Simulation summary

At the r²SCAN+D3(BJ)-ATM level, the (100) surface of Zr2InAl (I-4m2) (4.1 Å film) shows a WF of 3.80 eV.
According to DFT-LDA, Sn₃GeO₈ (Cm, no. 8) has a computed maximum bandgap in the neighbourhood of the Fermi energy of 1.869 eV and a computed E_gap (HOMO-LUMO) of 1.869 eV.
At the DFT (PBEsol) level, Nb₆Mo₅Pt (Immm, no. 71) shows a Debye temperature from elastic constants of 402.6 K.
At the hybrid DFT (HSE06) level, the (0 0 1) surface of NiAuSn₂ (Pmmn, no. 59) (9.0 Å slab) shows a DOS near E_F (about ±0.2 eV) of 0.477 states/eV per atom.
At the optPBE-vdW level, the (0001) surface of Pt6Zn8Al (R-3) (10.3 Å film) (remark: doubtful: it includes the strain energy of another functional's geometry) shows a surface energy σ of 1.16 J/m^2.
At the PET-OMAD-S (machine-learned potential) level, RbMgSb (P4/nmm, no. 129) (remark: without LO-TO splitting) shows a highest-frequency Γ mode without LO–TO splitting of 251 cm⁻¹.
According to DFT (r2SCAN), a neutral vacancy on the La sublattice (site 1 of 2) in LaPtAs (P6₃/mmc, no. 194) (supercell of 36 atoms) has a DOS near E_F (about ±0.4 eV) of 0.325 states/eV per atom.
According to r²SCAN+D3(BJ), substitutional Cd on the Ta site (6-fold site) in Ta₃B₂ (P4/mbm, no. 127) (1 out of 24) has a substitutional energy of 4.95 eV.
Measurements on ZrTiO4 (alloy, Pbcn) find a band gap of 3.65 eV (diffuse reflectance at room temperature). At the hybrid DFT (HSE06) level, ZrTiO₄ (I4₁md, no. 109) shows a computed direct band gap of 4.159 eV.
According to WC, MgZnHfO₄ (Cm, no. 8) has a computed VBM–CBM gap of 3.11 eV.
According to PET-OMat-S (machine-learned potential), As substituting for S (site 2 of 3) in a sheet of HfPt2S3Se3 (1 in 9) has a substitutional energy of 0.22 eV.
According to PBEsol+DMFT, FeIr2Rh (Pmm2) (remark: not the ground state) has a max. long-lived d moment (PM state) of 1.631 μ_B and a max. d-shell μ_inst of 2.348 μ_B.